Computed values

DFT (PBEsol) gives Zr5TiN6 [P-6m2, no. 187] a resistivity ρ at 300 K of 16.0 μΩ-cm.
MS1 gives MoP (molybdenum phosphide) [Fm-3m, no. 225] a computed energy band gap of 0.00 eV. Experiment gives MoP (P-6m2) a band gap of 0 eV (a metal, no gap).
r2SCAN+rVV10 predicts that SnGeBi2Se5 [R3m, no. 160] (remark: without LO-TO splitting) has an ω_max(Γ) of 201 1/cm.
hybrid DFT (HSE06) predicts that CsLaTe2 [R3m, no. 160] (under uniaxial strain of -1.2% in the [11-20] direction) has a computed lowest direct band-gap energy E_dir of 2.760 eV, an elastic strain energy of 0.678 meV/atom and a uniaxial stress (tension positive) of -0.414 GPa.
optB88-vdW predicts that Al2SnSi3O11 [P1, no. 1] has an electron effective mass of 0.87 m_e.
DFT (r2SCAN) gives CaAlInO4 [P2_1/m, no. 11] a density of 4.808 g/cm^3, a mean distance to the closest neighbouring atom of 2.014 Å, a lattice constant a of 6.002 Å, a b of 3.942 Å, a unit-cell parameter c of 7.370 Å and a lattice angle β of the conventional cell of 103.0 deg.
DFT (r2SCAN) gives InB3N4 [P-43m, no. 215] (+1% biaxial strain parallel to (111)) a lattice constant a of 4.029 Å, a density of 5.160 g/cm^3, a mean distance to the closest neighbouring atom of 1.698 Å, a min. In–1NN distance of 1.975 Å, a distance from indium to the furthest atom in its first coordination sphere of 1.977 Å and a lattice strain perpendicular to the (111) planes of -0.687 %.
MACE-MPA-0 (machine-learned potential) predicts that SrIrGe2 [R-3m] has a ΔH_f of -0.55 eV per atom.
PET-OMAD-S (machine-learned potential) predicts that Ti6AuPd [Pm-3, no. 200] has a lowest q = 0 optical phonon frequency ν_opt (minus sign if imaginary) of 118.1 1/cm.
hybrid DFT (HSE06) gives AgInS2 (silver indium sulfide) [P-4m2, no. 115] a cell volume per atom of 24.7 A^3/atom. Experiment gives AgInS2 (R-3m) a volume of 19.76 Å³/atom (diffraction).
SOGGA gives CoPt3Si8 [Cmmm, no. 65] a density of electronic states g(E) within roughly 0.4 eV on either side of the Fermi level of 0.178 states/eV per atom.
OFR2 predicts that Sc2Cu3Ga [R-3m, no. 166] has a density of electronic states g(E) within roughly 0.2 eV on either side of the Fermi level of 0.625 states/eV per atom.
DFT (PBEsol) gives Mg3Cu2ZnSi2 [P3m1] (remark: without LO-TO splitting) an ω_max(Γ) of 333 1/cm.
DFT (r2SCAN) gives BeMn3S4 [Cm, no. 8] a maximum phonon frequency at Γ (simulation cell) of 569.5 1/cm and a largest atomic spin magnetic moment of 4.221 μB.
DFT (LDA) gives MgCd3STe3 [P3m1, no. 156] an electron effective mass of 0.09 m_e.
HISS gives Sn2S3Se [Ima2, no. 46] (-2% biaxial strain parallel to (001)) a computed energy band gap of 1.69 eV.
hybrid DFT (HSE06) gives RbNbS3 [Cmc2_1, no. 36] a computed energy band gap of 0.70 eV.
DFT (r2SCAN) predicts that Al5N2P2As [R3m] has a density of electronic states g(E) within roughly 0.2 eV on either side of the Fermi level of 0.030 states/eV per atom.
hybrid DFT (HSE06) predicts that CsKPdH2 [I4mm, no. 107] (using the RbKPdH2 cell parameters) has a computed energy band gap of 1.85 eV.
MACE-MPA-0 (machine-learned potential) gives V2TiSiC4 [P3m1, no. 156] (under uniaxial strain of +0.75% in the [0001] direction) an elastic strain energy of 0.364 meV/atom and a uniaxial stress (tension positive) of 1.321 GPa.
DFT (r2SCAN) gives Ga5N3As2 [R3m] a density of 5.804 g/cm^3, a mean distance to the closest neighbouring atom of 2.067 Å, a lattice constant a of 3.501 Å, a unit-cell parameter c of 43.69 Å and a mean bond length between the As site and its 4 nearest neighbours of 2.337 Å.
vdW-DF-cx predicts that Ti2Ag [I4/mmm] has an in-plane ρλ product of 18.01 10⁻¹⁶ Ω m² and a bulk resistivity × MFP, c direction of 10.20 10⁻¹⁶ Ω m².
DFT (PBEsol) predicts that Ir2NiSi6 [P-3m1, no. 164] has a computed energy band gap of 0.00 eV.
DFT (r2SCAN) predicts that ZrNbSb [I4/mmm, no. 139] (+1% biaxial strain parallel to (100)) has a lowest q = 0 optical phonon frequency ν_opt (minus sign if imaginary) of 85.31 1/cm.
HSE03 gives CaPdGa2Pb [I4mm, no. 107] a cell volume per atom of 22.2 A^3/atom.
GW (G0W0 from r2SCAN) gives Ca4Mg2SbAsBi2 [Cm, no. 8] a computed energy band gap of 1.33 eV.
DFT (PBEsol) gives Al2PBi [I-42d] a hole effective mass m_h* harmonically averaged over directions of 0.200 m_e, a VRH shear modulus G of 32.73 GPa, a VRH Young's modulus of 83.53 GPa, an elastic stiffness c11 of 91.72 GPa and an elastic stiffness c12 of 46.33 GPa.
DFT (r2SCAN) predicts that ScAuO2 [P63/mmc] (remark: without LO-TO splitting) has an ω_max(Γ) of 695 1/cm.
DFT (PBEsol) gives RuPdSi2 [Fm-3m] (on the lattice of RuPdGa2) a density of electronic states g(E) within roughly 0.2 eV on either side of the Fermi level of 0.949 states/eV per atom, an average electron speed at the Fermi level of 3.738 10⁵ m/s, a free-carrier plasma energy averaged over all directions of 6.593 eV and a ρ_0λ averaged over transport directions of 6.887 10⁻¹⁶ Ω m².
r2SCAN+SOC gives Sr2ZnAl6 [C2/m, no. 12] a cell volume per atom of 21.6 A^3/atom.
DFT (PBEsol) gives Mg2Mn2Ti [I4/mmm, no. 139] (remark: doubtful) a polycrystalline transverse sound velocity of 3.522 km/s and a Debye temperature from elastic constants of 462.5 K.
DFT (r2SCAN) gives Lu2Pd2PBiO2 [P4mm] (on the lattice of La2Pd2PBiO2) (remark: without LO-TO splitting) an ω_max(Γ) of 455 1/cm.